formula  symmetry  case  functional  remark  result  experiment
Mg2PbSeTe2  Imm2, orthorhombic  -  PET-OMAD-S (machine-learned potential)  -  energy of formation -0.65 eV/atom  -
MgCdSn2O6  R3  +2% biaxial strain in the (0001) plane  GGA-PBE  -  lattice constant a 5.564 Å; lattice constant c 14.41 Å; density 6.060 g/cm³; mean distance to the nearest neighbour 2.115 Å; shortest distance from O to its first shell of neighbours 2.092 Å; longest distance from O to its first shell of neighbours 2.254 Å  -
ordered GaAs0.75Sb0.25  Amm2, orthorhombic  -  WC  -  lowest optical phonon at the zone centre (negative if imaginary) 46.93 cm⁻¹  -
ordered In0.5Ga0.5Se0.75Te0.25  P3m1, trigonal  -  PET-OMAD-S+D3(BJ) (machine-learned potential)  -  elastic constant C44 12.37 GPa  -
Ag2In  P63/mmc  -  r²SCAN  -  energy of formation -0.01 eV/atom  -
Ga4NAs2Sb  Pmm2, orthorhombic  -  PET-OMat-S (machine-learned potential)  -  shear modulus (Hill average) 36.18 GPa; Young's modulus (Hill average) 91.17 GPa; Poisson's ratio (Hill average) 0.260; longitudinal speed of sound in a polycrystal 4.518 km/s; transverse speed of sound in a polycrystal 2.572 km/s; elastic Debye temperature 306.5 K  -
alpha-quartz SiO2  -  -  revPBE  -  calculated smallest direct gap 6.057 eV  SiO2 (P42/mnm): optical gap = 8.75 eV (single crystal, 290 K, optical absorption threshold)
CuAu-ordered Ga0.5In0.5Sb  -  1.5 GPa  LDA  -  lowest optical phonon at the zone centre (negative if imaginary) 37.01 cm⁻¹  -
ordered ZnS0.4Se0.4Te0.2  R3m, rhombohedral  (0001) biaxial strain, ε = +0.8%  PET-OMat-S (machine-learned potential)  -  energy relative to the unstrained cell 1.075 meV/atom; mean in-plane stress, positive in tension 0.895 GPa  -
YLaAl2O6 (yttrium lanthanum aluminum oxide)  P21/c, monoclinic  -  GGA-PBEsol  -  energy of formation -3.18 eV/atom  -
Zr2HfSiO8  Cmmm  -  GGA-PBE  -  hole mass (harmonic mean over directions) 2.328 m_e  -
intermetallic LiMgPtSn  F-43m, cubic  -  GGA-PBE  -  density of states within about 0.2 eV of the Fermi level 0.278 states/eV per atom; mean Fermi velocity 9.585 10⁵ m/s; shear modulus (Hill average) 42.26 GPa; Young's modulus (Hill average) 109.4 GPa; elastic constant C11 114.9 GPa; elastic constant C12 75.51 GPa  -
tetragonal ZrOS  -  (110) biaxial strain, ε = -2.4%  r²SCAN  -  hole mass (harmonic mean over directions) 0.502 m_e; energy relative to the unstrained cell 18.29 meV/atom; mean in-plane stress, positive in tension -9.220 GPa  -
ordered AlSe0.75S0.25  Cm, monoclinic  constrained to the Ga4Se3S lattice  r2SCAN+rVV10  -  calculated smallest direct gap 1.652 eV  -
cubic perovskite MgNaF3  -  -  HSE06@PBE  -  calculated band gap 8.12 eV  -
MnFeCo2Ni4  Pmm2  -  MEAM (force field)  -  shear modulus (Hill average) 78.40 GPa; Young's modulus (Hill average) 207.2 GPa; Poisson's ratio (Hill average) 0.322; longitudinal speed of sound in a polycrystal 5.910 km/s; transverse speed of sound in a polycrystal 3.031 km/s; elastic Debye temperature 450.8 K  -
B2 RuTi  -  -  MACE-MPA-0 (machine-learned potential)  -  shear modulus (Hill average) 101.9 GPa; Young's modulus (Hill average) 266.7 GPa; elastic constant C11 418.4 GPa; elastic constant C12 138.4 GPa; elastic constant C44 82.25 GPa  -
α-Cr  -  -  GGA-PBE  doubtful  density of states within about 0.2 eV of the Fermi level 0.700 states/eV per atom; mean Fermi velocity 5.234 10⁵ m/s; shear modulus (Hill average) 127.7 GPa; Young's modulus (Hill average) 329.2 GPa; elastic constant C11 496.3 GPa; elastic constant C12 141.0 GPa  shear modulus = 115.4 GPa, Young's modulus = 279.1 GPa (isotropic), C11 = 350 GPa (bcc), C12 = 67 GPa (bcc)
ordered Ge1.5Si1.5N4  Pm, monoclinic  6 GPa  GGA-PBEsol  -  mean electron mass 0.39 m_e  -
Li6MgI8 (lithium magnesium iodide)  Fm-3m, cubic  -  GGA-PBE  -  volume 29.8 Å³/atom  -
MnP-type NiSi  Pnma  -  GGA-PBE  doubtful: it includes the strain energy of another functional's geometry  energy relative to the P213 structure -99.91 meV/atom  -
ordered PbGeS0.5Se0.5Te  Pm, monoclinic  -  rev-vdW-DF2  -  volume 28.6 Å³/atom  -
t-HfO2  -  -  MACE-MPA-0+D3(BJ) (machine-learned potential)  -  volume 11.0 Å³/atom  HfO2 (P21/c): volume = 11.53 Å³/atom (diffraction)
B1 ZnO  -  (001) biaxial strain, ε = +0.8%  HSE06@PBE  -  calculated band gap 2.62 eV  unstrained ZnO (phase not stated): band gap = 3.37 eV (bulk literature value)